Calculated properties

1. thortveitite-type scandium pyrogermanate, substitutional Be on the Ge site (Be_Ge), 1/6 substitution: DFT-PBEsol length of lattice vector a 6.449 Å, unit-cell parameter b 8.673 Å, c 4.932 Å, average distance from the dopant site to its 4 nearest neighbors 1.620 Å, volumetric strain based on volume per atom -1.513 %
2. Ag1 Pt1 Zr4 in P4/mmm, neutral Ag-on-Zr antisite defect (Ag_Zr) (14-fold site), 24-atom supercell, elemental reference states: hybrid DFT (HSE06) (remark: doubtful: it includes the strain energy of another functional's geometry) defect formation enthalpy ΔHf 1.24 eV
3. Co11 Pb3 Si2 in P4/mmm: DFT-PBEsol mean density of states in a window of roughly ±0.4 eV centred on EF 1.264 states/eV per atom, degree of spin polarisation around EF -49.71 %, largest local magnetic moment (spin contribution) 1.402 μB, magnetocrystalline anisotropy per atom (positive favours an easy axis over an easy plane) 0.157 meV/atom, uniaxial magnetocrystalline anisotropy constant Ku (positive for easy axis) 2.014 MJ/m³, mL (most magnetic element) 0.062 μB
4. Al1 Cu1 Ir1 Ti1 in F-43m, substitutional Pt on the Ir site (Pt_Ir), 1/8 substitution: PET-OMat-S (machine-learned potential) substitutional energy -0.29 eV
5. Ge1 Pb4 Te5(110) slab in I4, slab thickness = 7.1 Å: hybrid DFT (HSE06) surface energy γ 0.23 J m⁻²
6. Ca2 Pb2 S3 Te1 in I4/mmm: hybrid DFT (HSE06) formation energy -1.28 eV atom⁻¹
7. Fe1 Ni4 Zn3 in P4/mmm, substitutional Ag on the Ni site (Ag_Ni) (next to 4 Fe, 4 Ni and 4 Zn), 25% Ag doping: r²SCAN+rVV10 mean density of states in a window of roughly ±0.4 eV centred on EF 0.469 states/eV per atom, degree of spin polarisation around EF -33.55 %, net spin magnetic moment per cell 3.441 μB, largest local magnetic moment (spin contribution) 3.123 μB
8. Ni5 Si2 in Cccm, neutral vacant Ni site (Va_Ni) (12-fold site), 28-atom supercell: hybrid DFT (HSE06) mean density of states in a window of roughly ±0.4 eV centred on EF 0.318 states/eV per atom
9. Co3 Ge1 Ti2(10-10) slab in P6_3/mmc, slab thickness = 12.5 Å: DFT (LDA) work function 4.15 eV
10. Br1 H1 S1 Tl2, slab cut parallel to the (100) plane, ≈12-Å-thick layer with the outermost Tl substituted by K, indices in the ordered crystal's lattice basis: DFT (r2SCAN) CBM depth below vacuum 2.42 eV
11. Pb5 S1 Se4(110) slab in I4/m, slab thickness = 13.6 Å: DFT-PBEsol ionization energy 4.69 eV
12. SiGe5O12 in Cm: rigid-ion Morse (force field) (remark: doubtful: the cell and its end members may not have kept one structure) excess enthalpy over a mechanical mixture of Ibam SiO2 and Ibam GeO2 4.259 meV/atom
13. Ir1 Si3 Y1(100) slab in I4mm, slab thickness = 6.2 Å: HSE12s work function 4.25 eV
14. C2 Mg1 S1 Sc4 in P-6m2, neutral vacant S site (Va_S), 32-atom supercell, elemental reference states: hybrid DFT (HSE06) (remark: doubtful: it includes the strain energy of another functional's geometry) defect formation enthalpy ΔHf 4.45 eV
15. Br6 Na3 V1(100) slab in C2, slab thickness = 10.1 Å: DFT-PBEsol mean density of states in a window of roughly ±0.2 eV centred on EF 0.672 states/eV per atom, degree of spin polarisation around EF 100 %, largest local magnetic moment (spin contribution) 2.146 μB
16. Ni5 Ta1 in C2/m: optB88-vdW mean density of states in a window of roughly ±0.2 eV centred on EF 0.781 states/eV per atom
17. Sr2PdCuAs2 in P-6m2, Ca substituting for Sr, 1 in 8: hybrid DFT (HSE06) (remark: doubtful) mean density of states in a window of roughly ±0.4 eV centred on EF 0.197 states/eV per atom
18. In9 Mg2 Pb1 Zr4 in Cm, near configuration: hybrid DFT (HSE06) (remark: doubtful: it includes the strain energy of another functional's geometry) energy change ΔE on forming the pair from isolated defects -0.052 eV
19. Mo2 Ta5 in I4/mmm: hybrid DFT (HSE06) (remark: doubtful: it includes the strain energy of another functional's geometry) formation energy -0.12 eV atom⁻¹
20. Ge2 Nb5 Sn1 in Fmmm, neutral Nb-on-Sn antisite defect (Nb_Sn), 32-atom supercell, elemental reference states: PET-OMAD-S (machine-learned potential) defect formation enthalpy ΔHf 1.80 eV
21. Hg1 Mg1 Te2 in Pmn2_1: SCAN+rVV10 (remark: doubtful: it includes the strain energy of another functional's geometry) formation energy -0.54 eV atom⁻¹
22. Co1 Rh1 in P4/mmm: DFT-PBEsol mean density of states in a window of roughly ±0.2 eV centred on EF 1.623 states/eV per atom, ⟨vF⟩ 3.445 10⁵ m/s, degree of spin polarisation around EF -0.74 %, G_VRH 137.6 GPa, isotropic Young's modulus in the Voigt–Reuss–Hill (VRH) scheme 344.6 GPa, C11 454.9 GPa
23. Ge1 Mg1 O8 P2 in C2/m, neutral Mg-on-Ge antisite defect (Mg_Ge), 48-atom supercell: r²SCAN+D3(BJ) net spin magnetic moment per cell 2 μB, largest local magnetic moment (spin contribution) 0.339 μB
24. Al3 Ir2 La1 in Cmcm: OFR2 mean density of states in a window of roughly ±0.4 eV centred on EF 0.465 states/eV per atom
25. hcp Ca in P63/mmc, (0001) surface, 16.0 Å film: optB86b-vdW (remark: doubtful: it includes the strain energy of another functional's geometry) surface energy γ 0.54 J m⁻²
26. Sb4 Sn3 in P-43m: DFT-PBEsol computed highest occupied to lowest unoccupied eigenvalue gap 0.000 eV
27. CsAgBiCl6 in C2, (100) surface, 3.6 Å film: r²SCAN+rVV10 (remark: doubtful: the cells may differ in a second way, such as a distortion that only some of them made, so their differences needn't come from the stated change) work function 6.15 eV
28. Au2 Nb5 in I4/mmm, neutral Nb-on-Au antisite defect (Nb_Au), in the gold-rich limit, using a cell of 35 atoms: DFT (r2SCAN) defect formation enthalpy ΔHf 0.96 eV
29. Ruddlesden-Popper Rb3Cd2Cl7(001) slab, slab thickness = 13.1 Å: hybrid DFT (HSE06) computed energy band gap 3.85 eV
30. MgZrTiO5 in Cmc21, N substituting for O (site 5 of 5), 10% N: DFT (r2SCAN) net spin magnetic moment per cell 1 μB, largest local magnetic moment (spin contribution) 0.673 μB
31. Ti4GeSi in P4/mcc, (101) surface, 9.6 Å film: r²SCAN+SOC (remark: doubtful: it includes the strain energy of another functional's geometry) surface energy γ 2.10 J m⁻²
32. zirconium diselenide in P6_3mc, free-standing 2D crystal, 1-layer: DFT (LDA) CBM depth below vacuum 5.39 eV [expt.: ZrSe2 (P-3m1): electron affinity = 5.02 eV ((001) face, photoemission threshold minus known band gap)]